First-principles data

- infinite-layer CaCuO2: WC calculated band gap 0.00 eV; vs lab value: band gap 1.5 eV
- ordered Hf1.5Zr0.5CS (space group P3m1, #156): WC calculated band gap 0.00 eV
- calcium peroxide (CaO2) (space group C2/c, #15): PBE0-1/3 calculated band gap 6.97 eV
- Mg2Zn3CdSe4Te2 (space group P1, #1): DFT (PBEsol) calculated band gap 1.31 eV
- GaAl2N3 (space group P3m1, #156), at 4.5 GPa: r2SCAN0 calculated band gap 5.38 eV; vs lab value: GaAl2N3 (alloy, P63mc): band gap 4.87 eV (film, optical transmittance and reflectance)
- Ba3Mg5Ge4 (space group P-43m): HSE06 hybrid DFT calculated band gap 0.00 eV
- V4NiPd (space group Cmmm, #65), biaxially strained by -3% in the (001) plane: HSE06 hybrid DFT calculated band gap 0.00 eV
- MgCdZnO3 (space group P3m1, #156), (0001) biaxial strain, ε_∥ = -1.5%, ε_⊥ = 0: B1WC calculated band gap 1.83 eV
- rhenium nitride tetrachloride (ReNCl4) (space group I4, #79), at 4 GPa: TASK calculated band gap 1.17 eV
- In3PAs2 (space group P3m1), on the lattice of In3PSb2: SCAN calculated band gap 0.00 eV; vs lab value: unstrained In3PAs2 (alloy, F-43m): band gap 0.7 eV (0 K, transmission edge and photoluminescence)
- Ta2Ni2Ga (space group Cmmm): HSE06 hybrid DFT calculated band gap 0.00 eV
- GaAlBi2 (space group I-42d): r2SCAN+rVV10 calculated band gap 0.00 eV
- HgTl2Cl2 (space group I4/mmm, #139): HSE06 hybrid DFT calculated band gap 3.02 eV
- 2H-WS2 (space group P63/mmc): vdW-DF3-opt2 calculated band gap 0.92 eV; vs lab value: band gap 1.3 eV (2H, bulk)
- La3Au3SbAs2H3 (space group R3): HSE06 hybrid DFT calculated band gap 0.69 eV
- Zn3InAlS6 (space group R3m, #160): AK13 calculated band gap 0.21 eV
- BeZn2CdSeTe3 (space group Pm, #6): HSE06 hybrid DFT calculated band gap 1.76 eV
- Ag2HgGeS4 (space group I-42m, #121), biaxially strained by -2% in the (001) plane: HSE06 hybrid DFT calculated band gap 1.36 eV
- NaCa2AgBr6 (space group R3, #146): r2SCAN meta-GGA calculated band gap 3.84 eV
- Ta5Sn (space group Cmmm, #65): HISS calculated band gap 0.00 eV
- hafnium monosulfide (HfS) (space group F-43m, #216): MS1 calculated band gap 0.00 eV
- ordered W0.75Mo0.25S0.75Se1.25 (space group P3m1, #156), at 3 GPa: r2SCAN0 calculated band gap 1.62 eV
- AlB2N3 (space group I-4m2), +0.5% biaxial strain in the (001) plane: HSE06 hybrid DFT calculated band gap 4.61 eV
- Ta3Rh5 (space group Cmmm), +1.6% biaxial strain in the (001) plane: HSE06 hybrid DFT calculated band gap 0.00 eV
- ordered PbS0.25Se0.25Te0.5 (space group R3m, #160): HSE06 hybrid DFT calculated band gap 0.96 eV
- AlNbO4 (space group I-4m2): M06-SX calculated band gap 3.68 eV
- Y2CuIn (space group P4/mmm, #123): HSE06 hybrid DFT calculated band gap 0.00 eV
- zincblende cadmium telluride, [111] axis strained uniaxially by +1%: DD-RSH-CAM calculated band gap 1.52 eV; vs lab value: unstrained CdTe (F-43m): band gap 1.56 eV (0 K)
- Ti4ZrRh (space group P4/mmm, #123): HSE06 hybrid DFT calculated band gap 0.00 eV
- zinc metagermanate (ZnGeO3) (space group Amm2, #38): HSE06 hybrid DFT calculated band gap 3.29 eV
- Na2YAuI5Br (space group P1, #1): r2SCAN+D3(BJ)-ATM calculated band gap 2.76 eV
- Ba5Se4Te (space group Immm): GW (G0W0@HSE06) calculated band gap 3.12 eV